Crystal, Symmetry, experiment, Functional, Result
RaOs2O6, P41212, -, r2SCAN meta-GGA, formation energy -1.6 eV per atom
Hf5Ni2Bi, I4/mcm, -, r2SCAN meta-GGA, formation energy -0.3 eV per atom
V3CoB2, Amm2, -, r2SCAN meta-GGA, volume 10 Å³ per atom
trigonal Mn3Na2C9Cl8, P-3m1, -, r2SCAN+rVV10, volume 17 Å³ per atom
rhombohedral TlCs3F6, R-3, TlCs3F6 (I4/mmm): volume 22.22 Å³/atom (diffraction), r2SCAN meta-GGA, volume 24 Å³ per atom
Sr5V2P2O6, P63/mmc, -, r2SCAN+U, formation energy -2.3 eV per atom
ThCr2Si2-type BaRu2As2, I4/mmm, "band gap 0 eV (a metal, no gap)", HSE06 hybrid DFT, calculated band gap 0.0 eV
orthorhombic InCuCs2Cl6, Imm2, -, r2SCAN+rVV10, volume 27 Å³ per atom
tetragonal VFeRbS4, I-4, -, r2SCAN meta-GGA, largest atomic moment 3.22 μB; magnetisation 0.00 T; lead of parallel spins over the best other order -9 meV per magnetic atom
monoclinic AuYTl2Te3, P2_1/m, -, HSE06 hybrid DFT, calculated band gap 1.0 eV
monoclinic Mo2CrS4, C2/m, -, r2SCAN+rVV10, largest atomic moment 2.97 μB; magnetisation 0.00 T; size of the spin polarisation at Fermi level 0.0 %; lead of parallel spins over the best other order -58 meV per magnetic atom
CaO4H4(O2), C2/m, "CaO4H4(O2) (α, monoclinic): density 2.553 g/cm³ (X-ray density)", r2SCAN meta-GGA, density 1.91 g/cm³; energy above competing phases 278 meV/atom; cohesive energy 3.52 eV/atom